Calculated properties

[PBEsol] triclinic Cd2Mg4TeSe5 in P1, #1, -2% uniaxial strain along [001]: calculated band gap = 1.6 eV
[HSEsol] YScCu2O2Te2 in P4mm: calculated band gap = 1.2 eV
[HSE06] rhombohedral La2Ge2Se in R-3m, #166, +2.25% shear strain between [0001] and [11-20]: calculated band gap = 0.0 eV
[HSE06] Ga2Al2BSb5 in R3m: calculated band gap = 0.0 eV
[optB88-vdW] Co2AlGe in P4/mmm: calculated band gap = 0.0 eV
[AM05] tetragonal CuZn2 in P4/nmm, #129: calculated band gap = 0.0 eV
[r2SCAN] orthorhombic Ga4ZrLu3La2 in C222, #21: calculated band gap = 0.0 eV
[HSEsol] hexagonal SnSc4N2S in P-6m2, #187: calculated band gap = 0.0 eV
[HSE06+D3(BJ)] monoclinic HgS in C2, #5: calculated band gap = 2.1 eV; vs observed: HgS (P3221): band gap = 2.27 eV (roughly, an optical gap, at an unstated temperature)
[HSE06] tetragonal AlInTi2C in P4/mmm, #123: calculated band gap = 0.0 eV
[PBE0] β-SeO2 in Pmc21, #26: calculated band gap = 5.9 eV
[HSE06] MgHg2ZnTe4 in R3m: calculated band gap = 0.7 eV
[PBEsol+D3] rhombohedral In2CdSiO6 in R-3, #148: calculated band gap = 1.1 eV
[HSE03] trigonal Al6PAs5 in P3m1, #156: calculated band gap = 2.2 eV
[r2SCAN] trigonal Al2GaSb3 in P31m, #157: calculated band gap = 0.9 eV
[optB86b-vdW] orthorhombic Hg2Be2STe3 in Pmm2, #25 (remark: doubtful: the gap is so narrow that the bands may be crossed or inverted): calculated band gap = 0.1 eV
[r2SCAN] hexagonal La2Se2HF in P-6m2, #187: calculated band gap = 2.2 eV
[PBE0] monoclinic CdBeSe2 in Cm, #8, -1.5% biaxial strain in the (010) plane: calculated band gap = 3.3 eV
[optPBE-vdW] cubic K2LiAlF6 in Fm-3m: calculated band gap = 7.7 eV
[DD-RSH-CAM] monoclinic Y2LuLaO6 in Pm, #6, +1% uniaxial strain along [100]: calculated band gap = 6.7 eV
[HSE06] orthorhombic Pt5Rh in Cmmm, #65, -3% biaxial strain in the (010) plane: calculated band gap = 0.0 eV
[r2SCAN0] brookite (TiO2), +4.5% shear strain between [100] and [001]: calculated band gap = 5.0 eV; vs observed: unstrained TiO2 (brookite, Pbca): band gap = 3.2 eV (approximate)
[HSE06] BaCaMgTe3 in Cmcm: calculated band gap = 2.2 eV
[SOGGA11] orthorhombic NiCo2Fe6Si3 in Imm2, #44: calculated band gap = 0.0 eV